Computed values

Formula & Symmetry & observed & Method & V/N [Å^3/atom] \\
\hline
orthorhombic Ca2BiO2(AsO4) & Cmc21, orthorhombic & volume = 14.75 Å³/atom (diffraction) & HSE06 & 15 \\
tetragonal ordered YMg0.75Zn0.25 & P4/mmm, tetragonal & - & r2SCAN & 26 \\
monoclinic PdN6O14 & P21/c, monoclinic & - & r2SCAN & 14 \\
triclinic Rb8Li8Mg7CrO16 & P1, triclinic & - & r2SCAN & 14 \\
cubic Y2RuIn & Fm-3m, cubic & - & r2SCAN & 23 \\
MgTeO4 & P2/c & - & HSE06 & 11 \\
tetragonal CsWBr6 & I-4m2, tetragonal & - & r2SCAN & 39 \\
tetragonal Cd4BeSe5 & I-4, tetragonal & - & HSE06 & 26 \\
hexagonal LiPtGa & P63/mmc, hexagonal & - & r2SCAN & 13 \\
tetragonal Mn4OF6 & P42/nmc, tetragonal & - & r2SCAN+U & 12 \\
orthorhombic Mn(BF4)F & Pnma, orthorhombic & - & r2SCAN+U & 13 \\
orthorhombic LiPt2Ge & Cmcm, orthorhombic & - & r2SCAN & 15 \\